Simulation summary

[MACE-MPA-0 (machine-learned potential)] D03 Fe3Co (Fm-3m): Debye temperature derived from elastic moduli = 534.8 K
[DFT (LDA)] NiSi (Pmmn), (1 1 0) slab, 6.6-Å-thick slab: E_surf = 1.32 J/m^2
[DFT-PBEsol] HfGeO4 (I41/a), O-site Cl, 1 out of 16: lattice parameter a = 4.965 angstrom, c = 10.61 angstrom, mean distance between the dopant and the closest atom = 2.344 angstrom, ΔV/V (per-atom volumes) = 5.835 %
[r2SCAN+rVV10] BaSr2Si6N2O12 (P-3) (remark: doubtful: it includes the strain energy of another functional's geometry): energy relative to the composition-weighted average of Ba3Si6N2O12 and Sr3Si6N2O12 in their P-3 forms = 2.514 meV/atom
[PET-OMat-S (machine-learned potential)] ordered Al0.25In0.75Sb (Pm-3m): heat of formation = 0.07 eV atom⁻¹
[DFT-PBEsol] BaMnO3 (P63mc), neutral Mn antisite on the Ba site, 30 atoms per supercell (remark: doubtful): maximum local spin moment = 4.256 μB
[DFT-PBEsol] SnSi2GeO8 (C2): mean separation ⟨d⟩ between silicon and its 4 closest neighbors = 1.632 angstrom, mean separation ⟨d⟩ between germanium and its 4 closest neighbors = 1.744 angstrom
[DFT-HSE06] half-Heusler ScPdSb (F-43m), Ti substituting for Sc, 1 in 8 (remark: doubtful): calculated largest energy gap near the Fermi level = 0.251 eV, M_tot per cell = 0.500 μB, maximum local spin moment = 0.464 μB [lab value: undoped ScPdSb (F-43m): band gap = 0.23 eV]
[DFT-PBE] ZnTiO3 (Pna21): heat of formation = -2.31 eV atom⁻¹ [lab value: ZnTiO3 (R-3): formation enthalpy = -309.1 kcal/mol (298 K)]
[LAK] MgFe2O4 (I41/amd): calculated largest energy gap near the Fermi level = 1.287 eV, calculated E_gap (HOMO-LUMO) = 1.287 eV
[PBE+D3(BJ)] ordered W0.5Mo0.5S1.5Se0.5 (Cm) (remark: doubtful): average electron effective mass = 0.60 m_e
[DFT-PBEsol] Ca2CuO3 (Immm): heat of formation = -2.28 eV atom⁻¹